{"formula": "CaFeSi2O6", "sg": "C2/c", "xc": "optB88-vdW", "volume [Å3/atom]": 11.2, "measured": "volume 11.27 Å³/atom (diffraction)"}